| Compound | Symmetry | System | Method | Magnetic moment per atom [μ_B/atom] | measured |
|---|---|---|---|---|---|
| Co<sub>2</sub>B (dicobalt boride) | I4/mcm, No. 140 | - | r2SCAN | 0.88 | saturation moment per atom = 0.507 μB (Al2Cu type, bulk magnetic measurements) |
| BaRhCoSb<sub>2</sub> | I-4m2, No. 119 | - | PBEsol | 0.30 | - |
| PbRuTeO<sub>6</sub> | P312, No. 149 | under 10 GPa | HSE06 | 0.22 | - |
| L10 NiPt | - | - | vdW-DF-C09 | 0.53 | Ni0.5Pt0.5 (alloy, Fm-3m): saturation moment per atom = 0.22 μB (average moment per atom) |